Computed values

LDA gives γ-CuBr [F-43m] an electronic permittivity of 6.76. Measurements on it find an electronic permittivity of 4.4.

r2SCAN0 predicts that zinc-blende CdTe [F-43m] has an electronic permittivity of 6.58. Experimentally, it has an electronic permittivity of 7.21.

PBE+D3 gives orthorhombic YFeO3 [Pnma] an electronic permittivity of 12.2.

RPBE predicts that BaHo2ZnO5 [Pnma, orthorhombic] has an electronic permittivity of 4.49.

HSE06 gives orthorhombic PbHfO3 [Pbam, orthorhombic] an electronic permittivity of 5.15.

PBEsol predicts that chalcopyrite AgGaS2 [I-42d] has an electronic permittivity of 7.62. When AgGaS2 (I-42d) is measured, the electronic permittivity is 5.7 (optical reflectivity).

r2SCAN gives zabuyelite (Li2CO3) [C2/c, monoclinic] (lattice parameters and atomic positions from r2SCAN+rVV10) an electronic permittivity of 2.36.

revPBE+D3 gives paraelectric SbSI an electronic permittivity of 11.6. In experiments on SbSI (phase not stated), the electronic permittivity is 10 (along c, 295 K).